First-principles data

According to PBEsol+D3(BJ), tetragonal HgCd2MgS4 in I-42m has a calculated electronic band gap of 1.0 eV. According to hybrid DFT (HSE06), Ta2CrRu in P4/mmm has a calculated electronic band gap of 0.0 eV. At the hybrid DFT (HSE06) level, tetragonal Al3SbAs2 in I-4m2 shows a calculated electronic band gap of 1.8 eV. At the revTPSS level, orthorhombic MoTi3S2Se6 in Pmm2 shows a calculated electronic band gap of 0.0 eV. At the hybrid DFT (HSE06) level, hexagonal SiGe in P63mc (+0.5% equibiaxial strain in (10-10)) shows a calculated electronic band gap of 1.0 eV. In experiments on Si0.5Ge0.5 (alloy, amorphous), the optical gap is 1.45 eV (film, hydrogenated a-Si,Ge:H, about 50 at.% Ge, glow discharge, Tauc plot). According to hybrid DFT (HSE06), YNiSi2 in Amm2 has a calculated electronic band gap of 0.0 eV. At the HSEsol level, cubic InN in F-43m (+1% axial strain in the [110] direction) shows a calculated electronic band gap of 0.4 eV. Experimentally, unstrained InN (zincblende, F-43m) has a band gap of 0.61 eV (direct). At the hybrid DFT (HSE06) level, trigonal Al2InP3 in P3m1 (at a pressure of 3 GPa) shows a calculated electronic band gap of 1.9 eV. According to hybrid DFT (HSE06), tetragonal Ga5P4As in I-4m2 has a calculated electronic band gap of 2.2 eV. In the lab, GaP0.8As0.2 (alloy, F-43m) shows a band gap of 2.06 eV (polycrystal, indirect, photovoltaic and luminescence). At the CAM-B3LYP level, tetragonal ZnCdSSe in P-4m2 shows a calculated electronic band gap of 4.7 eV. Experimentally, Cd0.5Zn0.5S0.5Se0.5 (wurtzite, P63mc) has a band gap of 2.45 eV (film, 300 K, optical transmission). At the HSE06+D3(BJ) level, monoclinic GaIn3Se3S in Cm (+0.5% axial strain in the [001] direction) shows a calculated electronic band gap of 1.3 eV. At the hybrid DFT (HSE06) level, TiTa2CN2 in P3m1 (on the lattice of TiW2CN2) shows a calculated electronic band gap of 0.0 eV. At the hybrid DFT (HSE06) level, rock-salt SrO in Fm-3m (+1.2% equibiaxial strain in (110)) shows a calculated electronic band gap of 4.7 eV. As measured, unstrained SrO (Fm-3m) has a band gap of 5.8 eV. According to hybrid DFT (HSE06), rhombohedral TaLaBa2O6 in R-3 (-1.2% equibiaxial strain in (10-10)) has a calculated electronic band gap of 5.1 eV. At the hybrid DFT (HSE06) level, tetragonal SnTiO4 in I-4m2 (superlattice period 1 + 1) shows a calculated electronic band gap of 3.9 eV. According to evGW@r2SCAN, trigonal Al4SrBaO8 in P-31m has a calculated electronic band gap of 7.7 eV. According to Hartree-Fock, Ag2H6N2IBr in Pm has a calculated electronic band gap of 9.8 eV. At the AM05 level, Na2BrCl in P4/mmm (1 + 1 superlattice) shows a calculated electronic band gap of 4.6 eV. At the hybrid DFT (HSE06) level, tetragonal Na2KSbO4 in I-42m shows a calculated electronic band gap of 4.5 eV. At the DD-RSH-CAM level, hexagonal Mg3BN3 in P63/mmc shows a calculated electronic band gap of 3.5 eV. According to hybrid DFT (HSE06), tetragonal ZnPt2TiLa in I-4m2 (+2.25% equibiaxial strain in (100)) has a calculated electronic band gap of 0.0 eV. According to hybrid DFT (HSE06), monoclinic Rb4SnGe3Sb2Bi2 in Cm has a calculated electronic band gap of 0.3 eV. At the hybrid DFT (HSE06) level, In2Al2NP3 in C2 (on the lattice of Ga2Al2NP3) shows a calculated electronic band gap of 1.3 eV. At the hybrid DFT (HSE06) level, monoclinic Y6P3TeSe2 in C2/m shows a calculated electronic band gap of 0.0 eV.